When Ca3SnPb2Se6 in C2/m, monoclinic is calculated with r2SCAN, the hole effective mass mh* harmonically averaged over directions is 0.093 m0 and the CaPbSe2–CaSnSe2 mixing energy (P4/mmm endmembers as reference) is 0.810 meV atom⁻¹.
We ran HISS on Mg2HgZn5Se8 in P3m1, trigonal and found that its calculated direct band gap is 1.914 eV and its hole effective mass mh* harmonically averaged over directions is 0.416 m0.
When Sr2Ge4Sb3As in Cm, monoclinic is calculated with r2SCAN, the a-axis lattice constant is 18.08 Å, the length of lattice vector b is 4.209 Å, the cell length c is 7.300 Å, the volumetric mass density is 5.468 g/cm3, the average distance from each atom to its closest neighbor is 2.809 Å and the β (conventional cell) is 97.80 °.
When Ba3Mg2Cu2As4 in P-3m1, trigonal is calculated with HSE06, the ΔEf is -1.01 eV per atom.
When La2PdGa in Amm2 is calculated with PBEsol, the volume per atom is 25.5 Å^3/atom.
We ran r2SCAN on FrGaO2 in I-42d, tetragonal and found that its electron band mass is 0.28 m0.
We ran SOGGA11 on Li3CrMo2O6 in C2/m, monoclinic (remark: not the ground state) and found that its DOS near EF (about ±0.4 eV) is 0.239 states/eV per atom, its spin polarization near EF is -22.67 % and its maximum spin magnetic moment on a single atom is 1.801 μ_B.
We ran HSE06 on LaInF6 in Fm-3m (-1% biaxial strain in the (001) plane) (remark: without LO-TO splitting) and found that its maximum zone-center phonon frequency (no LO-TO splitting) is 609 1/cm.
We ran DD-r2SCANH on ordered In0.2Al0.8N in I-4m2, tetragonal and found that its calculated direct band gap is 4.225 eV. Experimentally, In0.2Al0.8N (alloy, P63mc) has a band gap of 4.24 eV (film, along c, 300 K, spectroscopic ellipsometry).
When Nb5Al3 in Cmmm is calculated with optB88-vdW, the DOS near EF (about ±0.2 eV) is 0.642 states/eV per atom.
When Cd3Sc3As3Se2S in Cm, monoclinic is calculated with r2SCAN+D3(BJ), the calculated E_gap is 1.95 eV.
We ran HSE06 on Mg3HgSe2Te2 in P3m1, trigonal (in the unit cell of Cd3HgSe2Te2) and found that its calculated E_gap is 1.28 eV.
When ordered BBr0.5I2.5 in Pm, monoclinic (6 GPa) is calculated with optB88-vdW, the volume per atom is 27.5 Å^3/atom.
When BaSr2CaSe4 in P2/m, monoclinic is calculated with PET-MAD-S 1.6+D3(BJ) (machine-learned potential), the volume per atom is 30.6 Å^3/atom.
We ran HSE06 on Ba2CaMgZn2Se6 in C2/m, monoclinic and found that its calculated E_gap is 2.77 eV.
We ran PBEsol on GeP2 in Pa-3, cubic (remark: without LO-TO splitting) and found that its maximum zone-center phonon frequency (no LO-TO splitting) is 471 1/cm.
When CsNaOsO4 in I-4, tetragonal (under biaxial strain of -1% in the (100) plane) is calculated with PBEsol (remark: doubtful), the average high-frequency dielectric constant is 2.653 and the orientationally averaged refractive index in the long-wavelength limit is 1.629.
When NbPtCu4 in F-43m, cubic ((110) plane strained biaxially by +1.6%, remaining dimensions unchanged) is calculated with MACE-MPA-0 (machine-learned potential), the lowest optical-branch frequency at the BZ center (negative for an imaginary mode) is 77.57 1/cm.
When Y2Hf2Ru3Ir in I4mm is calculated with r2SCAN, the ΔEf is -0.73 eV per atom.
We ran PET-OMat-S (machine-learned potential) on TiV2Mn3 in P4/mmm, tetragonal and found that its C44 is 68.25 GPa, its νH is 0.301, its longitudinal sound velocity vl (polycrystalline) is 6.739 km s⁻¹, its S-wave velocity of the polycrystalline material is 3.595 km s⁻¹ and its Debye temperature ΘD from the average sound velocity is 517.9 K.
When In5Al2P4As3 in R3m (+0.8% biaxial strain in the (0001) plane) is calculated with HSE06, the lowest optical-branch frequency at the BZ center (negative for an imaginary mode) is 31.42 1/cm.
When ordered Mg0.6Zn0.4Te in I-4m2, tetragonal is calculated with PBEsol, the ΔEf is -0.63 eV per atom.
We ran PBEsol on Ni7Ge in Fm-3m, cubic ((001) plane strained biaxially by +3.6%, remaining dimensions unchanged) and found that its DOS near EF (about ±0.2 eV) is 1.384 states/eV per atom, its spin polarization near EF is -65.21 %, its maximum spin magnetic moment on a single atom is 0.626 μ_B, its energy relative to the unstrained structure is 37.27 meV atom⁻¹ and its mean biaxial stress (tension positive) is 14.13 GPa.
When SrCaAg2Zn2Si4 in C222, orthorhombic is calculated with r2SCAN, the volumetric mass density is 5.125 g/cm3, the average distance from each atom to its closest neighbor is 2.610 Å, the a-axis lattice constant is 6.025 Å, the length of lattice vector b is 10.50 Å, the cell length c is 6.006 Å and the mean distance between the zinc site and the 4 closest atoms is 2.576 Å.
We ran HSE06 on Ag2In2GeO6 in C2/m, monoclinic and found that its volume per atom is 14.7 Å^3/atom.
We ran r2SCAN on Cu2Ag in Cmcm, orthorhombic (in the unit cell of Cu2In) and found that its DOS near EF (about ±0.2 eV) is 0.307 states/eV per atom, its unscreened plasma energy averaged over polarisation directions is 7.662 eV and its ρ0λ averaged over transport directions is 9.067 10⁻¹⁶ Ω m².
When ZrSn3SSe7 in P3m1, trigonal is calculated with HSE06+D3(BJ), the ΔEf is -0.74 eV per atom.
We ran AIREBO (force field) on C in Fd-3m (+2.4% biaxial strain in the (110) plane) and found that its energy relative to the unstrained structure is 25.50 meV atom⁻¹ and its mean biaxial stress (tension positive) is 28.34 GPa.
We ran PBEsol on MgCdSnS3 in Cm (remark: doubtful) and found that its average high-frequency dielectric constant is 11.17 and its orientationally averaged refractive index in the long-wavelength limit is 3.343.
We ran PBEsol on MnIrPtAl in F-43m, cubic (remark: without LO-TO splitting) and found that its maximum zone-center phonon frequency (no LO-TO splitting) is 294 1/cm.
When Pb5HgSe3Te3 in P3m1, trigonal is calculated with PBEsol, the ΔEf is -0.36 eV per atom.
When Mg2SiS4 in Fd-3m is calculated with LDA, the ne − no is 0.000.